Calculated properties

magnetite (Fe3O4) (space group Fd-3m); RPBE; magnetization M 0.57 μB/atom; vs measured: saturation moment per atom 0.561 μB (spinel, 116 K, just above Verwey transition)
NiSO4 (nickel sulphate) (space group Cmcm); revPBE+D3 (remark: D3 may have made this false; in its own antiferromagnetic order); magnetization M 0.00 μB/atom
Ni2P (dinickel phosphide) (space group P-62m); HSEsol; magnetization M 0.00 μB/atom
rhodochrosite (manganous carbonate); HSEsol (remark: in its own antiferromagnetic order); magnetization M 0.00 μB/atom
AlCTi2 MAX phase; MS2; magnetization M 0.00 μB/atom
paramelaconite (Cu4O3); PBE (remark: in its own antiferromagnetic order); magnetization M 0.00 μB/atom
alpha-elemental tantalum; PBE; magnetization M 0.00 μB/atom
orthorhombic heptachromium tricarbide; HSEsol; magnetization M 0.40 μB/atom
RuO2 (ruthenium oxide) (space group P4_2/mnm); SCAN (remark: in its own antiferromagnetic order); magnetization M 0.00 μB/atom
potassium vanadium oxide KV4O10 (space group Cmcm); r²SCAN+D3 (remark: in its own antiferromagnetic order); magnetization M 0.00 μB/atom
orthorhombic chromium monoboride; r2SCAN (remark: in its own antiferromagnetic order); magnetization M 0.00 μB/atom
EuB6 (space group Pm-3m); rev-vdW-DF2; magnetization M 0.97 μB/atom; vs measured: saturation moment per atom 1 μB (cubic hexaboride)
tetragonal cerium(III) vanadate (space group I4_1/amd); revTPSS; magnetization M 0.17 μB/atom
AlB2-type chromium diboride; r²SCANh (remark: in its own antiferromagnetic order); magnetization M 0.00 μB/atom
α-manganese monoarsenide; rVV10; magnetization M 1.43 μB/atom; vs measured: saturation moment per atom 1.7 μB (NiAs type)
EuTiO3 (europium titanium oxide) (space group Pm-3m); optB88-vdW (remark: in its own antiferromagnetic order); magnetization M 0.00 μB/atom; vs measured: EuTiO3 (I4/mcm): saturation moment per atom 1.386 μB (powder, in a saturating field, 1.3 K, saturation magnetisation above 1.4 T)
rhodium silicide Rh2Si (space group Pnma); BLYP; magnetization M 0.00 μB/atom
La5Si3 (space group I4/mcm); revPBE+D3; magnetization M 0.00 μB/atom
FeSb2O4 (space group P42/mbc); PBE (remark: in its own antiferromagnetic order); magnetization M 0.00 μB/atom
A15 triniobium aluminide; PBE+D3; magnetization M 0.00 μB/atom
VCl3 (vanadium trichloride) (space group R-3); r²SCAN-L; magnetization M 0.50 μB/atom
M-type hexaferrite BaM; BLYP; magnetization M 0.62 μB/atom; vs measured: saturation moment per atom 0.613 μB
α-manganese(II) molybdate; HSE06+D3 (remark: D3 may have made this false; in its own antiferromagnetic order); magnetization M 0.00 μB/atom
NaP2S6Yb (space group P-1); PBE+D3; magnetization M 0.09 μB/atom